{"formula": "Pd3Pb", "sg": "Pm-3m", "xc": "PET-OMat (a learned potential that was trained on PBE), at its own relaxed structure and not DFT's", "enthalpy of formation [eV atom⁻¹]": -0.3, "measured": "formation enthalpy -118.4 kJ/mol (high-temperature direct synthesis calorimetry)"}
{"formula": "ZrSnS3", "sg": "Pnma", "xc": "revPBE+D3", "highest zone-center phonon frequency with LO-TO splitting [cm⁻¹]": 343}
{"formula": "HgTe", "sg": "F-43m", "xc": "r²SCAN", "enthalpy of formation [eV atom⁻¹]": -0.2, "measured": "formation enthalpy -0.165 eV/atom (298 K)"}
{"formula": "rock-salt RbI", "xc": "HSE06+D3", "highest zone-center phonon frequency with LO-TO splitting [cm⁻¹]": 110, "wavenumber of the LO mode at the zone centre [cm⁻¹]": 110, "measured": "zone-centre LO phonon 106 cm⁻¹ (at 77 or 295 K)"}
{"formula": "Hg7InS6Cl5", "sg": "P-1", "xc": "HSE", "mean atomic volume [A^3/atom]": 27, "measured": "volume 25.02 Å³/atom (293 K, diffraction)"}
{"formula": "AlBr3", "sg": "P21/c", "xc": "HSE", "remark": "it relaxed far from the starting structure", "lattice constant a [Å]": 7.666, "unit cell dimension b [Å]": 10.342, "unit-cell edge length c [Å]": 9.363, "unit-cell angle β [deg]": 95.95}
{"formula": "alpha-CsCl", "xc": "PBE+D3", "mean atomic volume [A^3/atom]": 35, "measured": "volume 34.84 Å³/atom (diffraction)"}
{"formula": "orthorhombic La4Ni3O10", "sg": "Cmce", "xc": "revPBE", "enthalpy of formation [eV atom⁻¹]": -2.2}
{"formula": "BaMnO3", "sg": "P63mc", "xc": "PBE+D3", "remark": "in its own antiferromagnetic order", "magnetic moment per atom [μ_B/atom]": 0.0}
{"formula": "Sr2Si5N8", "sg": "Pmn21", "xc": "optB86b-vdW", "calculated min. direct gap [eV]": 3.24, "measured": "optical gap 4.4 eV (approximate, reflection spectrum)"}
{"formula": "Na3VB6O13", "sg": "P212121", "xc": "vdW-DF2", "calculated band gap [eV]": 3.2}
{"formula": "hexagonal close-packed Zn", "xc": "vdW-DF-cx", "remark": "the same as without the splitting, since it has no polar mode", "highest zone-center phonon frequency with LO-TO splitting [cm⁻¹]": 144}
{"formula": "romarchite (SnO)", "xc": "vdW-DF2", "mean atomic volume [A^3/atom]": 22, "measured": "volume 17.46 Å³/atom (diffraction)"}
{"formula": "1T-SnSe2", "sg": "P-3m1", "xc": "rVV10", "mean atomic volume [A^3/atom]": 27, "measured": "volume 25.73 Å³/atom (diffraction)"}
{"formula": "Ba2V2Te2O11", "sg": "P21/m", "xc": "GGA-PBEsol", "lattice constant a [Å]": 7.455, "unit cell dimension b [Å]": 7.644, "unit-cell edge length c [Å]": 9.526, "unit-cell angle β [deg]": 93.63}
{"formula": "Cs3As", "sg": "P63cm", "xc": "revPBE+D3", "lattice constant a [Å]": 10.888, "unit-cell edge length c [Å]": 11.256, "measured": "a = 10.783, c = 11.147 Å (293 K, diffraction)"}
{"formula": "alpha-Cr2O3", "xc": "HSE", "remark": "without LO-TO splitting", "ω_max(Γ) [cm⁻¹]": 700}
{"formula": "C15 GdFe2", "xc": "revPBE", "magnetic moment per atom [μ_B/atom]": 1.1, "measured": "saturation moment per atom 1.12 μB (C15)"}
{"formula": "γ-WO3", "xc": "vdW-DF-cx", "enthalpy of formation [eV atom⁻¹]": -2.2, "measured": "formation enthalpy -200.8 kcal/mol, or -2.177 eV/atom (yellow, 298 K)"}
{"formula": "monticellite (CaMgSiO4)", "xc": "rev-vdW-DF2", "K0 [GPa]": 105, "measured": "bulk modulus 113 GPa (monticellite, 300 K)"}
{"formula": "OsAl2", "sg": "I4/mmm", "xc": "r²SCAN", "lattice constant a [Å]": 3.157, "unit-cell edge length c [Å]": 8.310, "measured": "a = 3.162, c = 8.302 Å (MoSi2 type)"}
{"formula": "LuSi", "sg": "Cmcm", "xc": "PET-OMATPES (a learned potential that was trained on r2SCAN), at its own relaxed structure and not DFT's", "enthalpy of formation [eV atom⁻¹]": -0.8}
{"formula": "wurtzite-derived BeSiN2", "xc": "vdW-DF-cx", "enthalpy of formation [eV atom⁻¹]": -1.4}
{"formula": "pyrochlore La2Hf2O7", "sg": "Fd-3m", "xc": "optB88-vdW", "enthalpy of formation [eV atom⁻¹]": -3.8}
{"formula": "KTaO3", "sg": "Pm-3m", "xc": "r2SCAN+rVV10", "remark": "without LO-TO splitting", "ω_max(Γ) [cm⁻¹]": 541, "measured": "highest zone-centre phonon 838 cm⁻¹ (cubic perovskite, 232 K, infrared reflectance)"}
{"formula": "delta-TiH2", "xc": "optB86b-vdW", "mean atomic volume [A^3/atom]": 7, "measured": "volume 7.25 Å³/atom (diffraction)"}
{"formula": "PbO", "sg": "P4/nmm", "xc": "r²SCAN", "static εr": 14, "measured": "static permittivity 25.9 (tetragonal, 298 K)"}
{"formula": "Mn3Ta2O8", "sg": "I41/a", "xc": "optB86b-vdW", "lattice constant a [Å]": 11.230, "unit-cell edge length c [Å]": 9.799, "measured": "a = 11.213, c = 9.772 Å (100 K, diffraction)"}
{"formula": "Re2P", "sg": "Pnma", "xc": "vdW-DF3-opt2", "enthalpy of formation [eV atom⁻¹]": -0.3}
{"formula": "NiO", "sg": "Fm-3m", "xc": "LDA", "highest zone-center phonon frequency with LO-TO splitting [cm⁻¹]": 413, "wavenumber of the LO mode at the zone centre [cm⁻¹]": 413, "measured": "zone-centre LO phonon 580 cm⁻¹"}
{"formula": "NaCl-type LuN", "xc": "AM05", "enthalpy of formation [eV atom⁻¹]": -1.8, "measured": "formation enthalpy -72.2 kcal/mol (NaCl type)"}
{"formula": "orthorhombic perovskite NaOsO3", "xc": "rVV10", "enthalpy of formation [eV atom⁻¹]": -1.5}